When a Na3Er2IrS6(10-1) slab (C2/m) is calculated with r²SCAN, the surface energy σ is 0.56 J m⁻².

We ran r²SCANh on InGa7O12 (P-1) and found that its net magnetization is 0.00 μB/atom.

We ran HSE06 on AgZn2AlS4 (I-42m) and found that its net magnetization is 0.00 μB/atom.

When CsPa3O2N4 (C2/c) is calculated with r²SCAN+rVV10, the formation energy per atom is -2.35 eV atom⁻¹.

We ran HSE06+D3 on Zn4Ga7O4N7HF (Pm) and found that its atomic volume is 11.1 Å^3/atom.

We ran r²SCAN on Ca3Bi2Fe2O9 (Cmc2_1) and found that its maximum local magnetic moment is 3.60 Bohr magnetons, its magnetic polarization J is 0.00 T and its magnetic energy difference ΔE = E_other − EFM (lowest-energy other order) is -353 meV per magnetic atom.

We ran r²SCANh on indium orthotantalate (I4_1md) and found that its formation energy per atom is -2.58 eV atom⁻¹.

We ran r²SCAN on YTh2N2 (P-3m1) and found that its density is 9.67 g/cc, its ΔE vs. competing phases is 158 meV/atom, its E_coh is 6.44 eV atom⁻¹ and its density of states at the Fermi level is 0.21 per eV per atom.

When holmium tritelluride (P2_1) is calculated with r²SCAN+D4 (remark: 4f levels left out), the calculated Eg is 0.00 eV.

We ran r²SCAN on Si9O17Te (P21) and found that its density is 2.60 g/cc, its ΔE vs. competing phases is 28 meV/atom and its E_coh is 6.26 eV atom⁻¹.

We ran HSE06 with spin-orbit coupling where it matters, averaged at 300 K, over all directions on La3Cu3Sb4 (I-43d) (carriers: holes) and found that its average effective mass of holes with the HSE06 hybrid functional is 0.59 m_0.

When calcium thiocyanate (C2/c) is calculated with G0W0 from r²SCAN, the calculated Eg^QP (G₀W₀) is 6.03 eV.

We ran G0W0 from r²SCAN, before the exciton on Hf2ZrGeO8 (I-42m) and found that its calculated G0W0 band gap without excitonic effects is 6.50 eV.

In the lab, CuGaO2 (R-3m) shows a bulk modulus of 202 GPa (delafossite, powder). We ran r²SCAN+rVV10 on alpha-copper(I) gallium oxide and found that its incompressibility is 179 GPa.

We ran r²SCAN on a CaSi4O9(11-21) slab (P321) and found that its surface energy σ is 0.97 J m⁻².

When CoIn2Sn (P4_2/mnm) is calculated with r²SCAN, the formation energy per atom is 0.10 eV atom⁻¹.